* GdNi in Cmcm: r²SCAN atomic volume 20.5 A^3/atom [lab value: volume 20.62 Å³/atom (diffraction)]
* spinel Co3O4: B3LYP atomic volume 9.6 A^3/atom [lab value: volume 9.43 Å³/atom (301 K, diffraction)]
* KOH in No. 14: MACE-MPA-0 (a learned potential that was trained on PBE), at its own relaxed structure and not DFT's atomic volume 14.5 A^3/atom [lab value: volume 14.04 Å³/atom (diffraction)]
* rock-salt RbF: PET-OMATPES (a learned potential that was trained on r²SCAN), at its own relaxed structure and not DFT's atomic volume 22.4 A^3/atom [lab value: volume 22.43 Å³/atom (diffraction)]
* Ba2GdInSe5 in No. 36: optB86b-vdW atomic volume 29.8 A^3/atom [lab value: volume 29.57 Å³/atom (153 K, diffraction)]
* spinel FeCr2S4: r²SCANh atomic volume 17.9 A^3/atom [lab value: volume 17.85 Å³/atom (diffraction)]
* 2H-SnS2 in P-3m1: vdW-DF-cx atomic volume 22.7 A^3/atom
* Nd4InSbS9 in No. 96: revPBE atomic volume 25.3 A^3/atom [lab value: volume 23.53 Å³/atom (293 K, diffraction)]
* spinel CdCr2O4 in Fd-3m: revPBE+D3 atomic volume 11.5 A^3/atom [lab value: volume 11.34 Å³/atom (diffraction)]
* zinc-blende BeS in No. 216: LAK atomic volume 14.7 A^3/atom
* B11 TiAg in P4/nmm: vdW-DF2 atomic volume 18.9 A^3/atom [lab value: TiAg (P4/mmm): volume 17.17 Å³/atom (diffraction)]
* Co2Al5 in No. 194: GGA-PBEsol atomic volume 13.5 A^3/atom [lab value: volume 13.67 Å³/atom (diffraction)]
* cubic perovskite CsSnCl3: GGA-PBEsol atomic volume 33.6 A^3/atom [lab value: volume 33.35 Å³/atom (diffraction)]
* Tl6SI4 in No. 128: LAK atomic volume 42.0 A^3/atom [lab value: volume 36.69 Å³/atom (293 K, diffraction)]
* trigonal Cs3Bi2Br9: HSE atomic volume 41.2 A^3/atom [lab value: volume 38.79 Å³/atom (diffraction)]
* Ba2B10O17 in No. 2: RPBE (remark: it relaxed far from the starting structure) atomic volume 11.8 A^3/atom [lab value: volume 10.64 Å³/atom (296 K, diffraction)]
* LuCo3 in No. 166: PET-OMATPES (a learned potential that was trained on r²SCAN), at its own relaxed structure and not DFT's atomic volume 13.9 A^3/atom
* hexagonal La2O2S in No. 164: DFT-LDA atomic volume 18.8 A^3/atom [lab value: volume 19.70 Å³/atom (diffraction)]
* srebrodolskite (Ca2Fe2O5): r²SCAN+D3 atomic volume 12.2 A^3/atom [lab value: volume 12.40 Å³/atom (diffraction)]
* GdMnO3 in No. 62: optB88-vdW atomic volume 11.5 A^3/atom [lab value: volume 11.59 Å³/atom (diffraction)]
* Na2WO4 in Fd-3m: vdW-DF2 atomic volume 14.2 A^3/atom [lab value: volume 13.59 Å³/atom (298 K, diffraction)]
* Ta5Ge3 in I4/mcm: r²SCAN atomic volume 16.5 A^3/atom
* MgCu2-type LaAl2: r²SCAN+D4 atomic volume 22.2 A^3/atom
* c-In2O3: HSE atomic volume 13.0 A^3/atom [lab value: volume 12.94 Å³/atom (diffraction)]